r²SCAN gives intermetallic Nb6FeRh (Pm-3, no. 200) a cell volume per atom of 16.9 Å^3/atom.
r2SCAN+rVV10 gives TlAgPdBr5 (thallium silver palladium bromide) (C2/c, no. 15) a cell volume per atom of 30.2 Å^3/atom.
r²SCAN gives InTi4C2As (P-6m2, no. 187) a cell volume per atom of 14.2 Å^3/atom.
r²SCAN gives Ag2CrO5 (silver chromium oxide) (C2/c, no. 15) a cell volume per atom of 14.0 Å^3/atom.
r²SCAN gives SmFeSi (samarium iron silicide) (P4/nmm, no. 129) a cell volume per atom of 19.0 Å^3/atom.
r²SCAN predicts that LaCu2Zn4 (I4/mmm) has a cell volume per atom of 16.1 Å^3/atom.
r2SCAN+U gives TiMn3Ca2Sr2O12 (Pm, no. 6) a cell volume per atom of 10.9 Å^3/atom.
r2SCAN+U gives Dy3FeO6 (dysprosium iron oxide) (Cmc21, no. 36) a cell volume per atom of 13.2 Å^3/atom.
r2SCAN+U gives Cu2Ti3V(PO4)6 (P1) a cell volume per atom of 12.4 Å^3/atom.
r²SCAN gives intermetallic Ca12Cu5In (Immm, no. 71) a cell volume per atom of 29.3 Å^3/atom.
r²SCAN gives V7Ru6B8 (vanadium ruthenium boride) (P6/m, no. 175) a cell volume per atom of 10.2 Å^3/atom.
r2SCAN+U predicts that BiNiPuO6 (bismuth nickel plutonium oxide) (P-31c, no. 163) has a cell volume per atom of 13.5 Å^3/atom.
r2SCAN+rVV10 predicts that Ba6Nb5S17 (barium niobium sulfide) (P1, no. 1) has a cell volume per atom of 24.6 Å^3/atom.
r²SCAN predicts that intermetallic Ti6Ir5Cu (Cmmm, no. 65) has a cell volume per atom of 14.7 Å^3/atom.
r²SCAN gives SrPdSn (P-62m) a cell volume per atom of 24.5 Å^3/atom.
r²SCAN predicts that LuCuSi (lutetium copper silicide) (P63/mmc, no. 194) has a cell volume per atom of 17.4 Å^3/atom. Measurements on it find a volume of 17.33 Å³/atom (diffraction).
r2SCAN+rVV10 predicts that Cs3Ho2TmTe6 (cesium holmium thulium telluride) (C2/m, no. 12) has a cell volume per atom of 38.1 Å^3/atom.
r²SCAN predicts that V2CrFe (Fm-3m) has a cell volume per atom of 12.7 Å^3/atom.
r²SCAN predicts that Na2RhF5 (sodium rhodium fluoride) (Cmcm, no. 63) has a cell volume per atom of 15.1 Å^3/atom.
r2SCAN+rVV10 predicts that CaLa4Se5 (I4/m) has a cell volume per atom of 27.6 Å^3/atom.
r2SCAN+rVV10 gives intermetallic ZrInBi (P4/nmm, no. 129) a cell volume per atom of 25.6 Å^3/atom.
r²SCAN gives Sc6ZnTe2 (scandium zinc telluride) (P-62m, no. 189) a cell volume per atom of 22.3 Å^3/atom.
r²SCAN gives ScIrAl (Pnma) a cell volume per atom of 17.1 Å^3/atom.
r²SCAN predicts that MgRh2Ge2 (magnesium rhodium germanide) (I4/mmm, no. 139) has a cell volume per atom of 16.9 Å^3/atom.